crystal & space group & method & result & measured \\
\hline
tetragonal Mn$_3$WN$_4$ & I$\bar{4}$2m, No. 121 & r²SCAN & calculated least direct gap 0.96 eV & - \\
orthorhombic Co$_4$Rh$_5$Pt & Amm2, No. 38 & GGA-PBEsol & formation energy 0.1 eV/atom & - \\
hexagonal YHg$_2$ & P6/mmm, No. 191 & r²SCAN & volume 24 Å³/atom & volume = 23.23 Å³/atom (diffraction) \\
orthorhombic CdBiAs & I2$_1$2$_1$2$_1$, No. 24 & r²SCAN+rVV10 & net magnetic moment 0.0 μB/atom & - \\
monoclinic GaHfO$_2$(BO$_3$) & Cc, No. 9 & r²SCAN & density 6.59 g/cm³; cohesive energy 6.54 eV/atom & - \\
Si2O3(CO3) & Pmn21 & r²SCAN+rVV10 & calculated least direct gap 6.10 eV & - \\
Zr2Co2Cd & P4/mbm & r²SCAN & largest atomic moment 1.35 μB; magnetisation 0.00 T; size of the spin polarisation at Fermi level 0.00 % & - \\
tetragonal YMnSi & P4/nmm, No. 129 & r²SCAN & bulk modulus 86 GPa & - \\
Gd3In5O12 & Ia-3d & r²SCAN & formation energy -2.5 eV/atom & - \\
monoclinic SmAgUO$_5$ & P2$_1$/c, No. 14 & r²SCAN & density 7.95 g/cm³; energy above competing phases 40 meV/atom & - \\
tetragonal CaCoSi & P4/nmm, No. 129 & r²SCAN & shear modulus 46 GPa; Young's modulus 112 GPa & - \\
monoclinic V$_2$AsSe$_2$ & C2/m, No. 12 & r²SCAN+rVV10 & density 5.91 g/cm³; cohesive energy 4.46 eV/atom; states at Fermi level 0.274 per eV per atom & - \\